First-principles data

Calculations on BiOS (P4/nmm) with r²SCAN+rVV10 yield a total magnetic moment per atom of 0.00 Bohr magnetons per atom.
Calculations on BaCoZnAs2 (I-4m2) (double counting: fixed, bands: r2scan, kelvin: 600) with r²SCAN+DMFT at 600 K with a fixed double counting, paramagnetic yield an E_g (DMFT, paramagnetic) of 0.0 eV, a largest screened local moment along one axis from paramagnetic DMFT of 1.07 Bohr magnetons and a largest DMFT instantaneous local moment m_inst along the spin quantisation axis of 1.69 Bohr magnetons.
Calculations on NiTiMoO6 (Pbcn) with r2SCAN yield a maximum on-site magnetic moment of 1.60 Bohr magnetons, a saturation magnetization of 0.00 T and an energy of the lowest non-ferromagnetic order relative to the ferromagnetic state of -11 meV per magnetic atom.
Calculations on FeCrO3 (R3c) with r²SCAN+U yield a volume per atom of 9.9 A^3/atom.
With r²SCAN+rVV10, we obtain for RbAgPdSe2 (P21/m) a total magnetic moment per atom of 0.00 Bohr magnetons per atom.
Calculations on FeSe (iron(II) selenide) (I-4m2) with r2SCAN yield a volume per atom of 22.4 A^3/atom. Experiment gives FeSe (P4/nmm) a volume of 19.68 Å³/atom (293 K, diffraction).
Calculations on MoBC (P63mc) with r2SCAN yield a shear modulus G of 230.6 GPa and an E-modulus of 565 GPa.
With r²SCAN+DMFT at 600 K with a fixed double counting, paramagnetic, we obtain for CoPt3 (Pm-3m) (double counting: fixed, bands: r2scan, kelvin: 600) an E_g (DMFT, paramagnetic) of 0.0 eV, a largest screened local moment along one axis from paramagnetic DMFT of 1.57 Bohr magnetons and a largest DMFT instantaneous local moment m_inst along the spin quantisation axis of 1.90 Bohr magnetons.
With HSE06, we obtain for PdHg2Sn (Cmce) a theoretical energy gap of 0.00 eV.
Calculations on Mo6Co5Si7 (Ama2) with r2SCAN yield a volume per atom of 12.1 A^3/atom.
Calculations on KBaFe3O6 (P21) with r²SCAN+U yield a shear modulus G of 28 GPa and an E-modulus of 74 GPa.
With r2SCAN, we obtain for Mo2Fe3Si (P4332) a maximum on-site magnetic moment of 2.56 Bohr magnetons, a saturation magnetization of 1.16 T, a Fermi-level spin polarization magnitude of 4 % and an energy of the lowest non-ferromagnetic order relative to the ferromagnetic state of 64 meV per magnetic atom.